Formula & Symmetry & Case & measured & Functional & Remark & Result \\
\hline
ZrSe$_{2}$S & #11 & holes & - & r2SCAN + spin-orbit coupling & The undoped crystal's own electrons and holes change the coefficient by 10 μV/K or more up to 10¹⁸ per cm³ at 600 K and up to 10¹⁹ at 900 K, and the second set's often at heavier doping and lower temperature too. Those values, of which some even have their sign reversed, hang on the gap, and on giving electrons and holes the same relaxation time. r2SCAN usually makes a gap too narrow. HSE06 gives these bands a gap of 1.25 eV & Seebeck coefficient at 900 K (doping 1e+18 per cm³) -348 μV/K; Seebeck coefficient at 900 K (doping 1e+19 per cm³) 196 μV/K; Seebeck coefficient at 900 K (doping 1e+20 per cm³) 378 μV/K; Seebeck coefficient at 900 K (doping 1e+21 per cm³) 190 μV/K \\
Ga7BN8 & Cm & - & - & r2SCAN meta-GGA & signs depend on the cell's orientation & piezoelectric strain coefficient (d31) -0.1 pC/N; piezoelectric strain coefficient (d32) 1.5 pC/N; piezoelectric strain coefficient (d33) -1.4 pC/N; piezoelectric strain coefficient (d35) 1.0 pC/N \\
4H-tin diselenide & - & - & SnSe2 (P-3m1): volume 25.74 Å³/atom (diffraction) & r2SCAN+rVV10 & - & volume 26.3 Å³ per atom \\
ordered CdTe$_{0.5}$S$_{0.5}$ & #156 & - & - & r2SCAN and r2SCAN+rVV10 & - & highest polar longitudinal frequency 288 cm-1 \\
beta-titanium tribromide & - & at a temperature of 600 K & - & r2SCAN+U+rVV10 & - & cubic forces at classical thermal displacements percent of harmonic 27; four phonon percent of heat carrying phonons scattering 35; tunnelling percent of conductivity 7 \\
Bi2In4S9 & P21/m & - & - & r2SCAN and r2SCAN+rVV10 & - & static permittivity 29.9 \\
rhenium trichloride & #166 & at a temperature of 300 K & - & r2SCAN+rVV10 & - & frequency below which heat is carried (50%) 21 cm-1; frequency below which heat is carried (90%) 58 cm-1 \\
SrSi$_{7}$P$_{10}$ & #1 & at a temperature of 300 K & - & r2SCAN meta-GGA & - & median free path (heat carriers) 6.3 nm; median speed (heat carriers) 2.0 km/s; median lifetime (heat carriers) 4.4 ps \\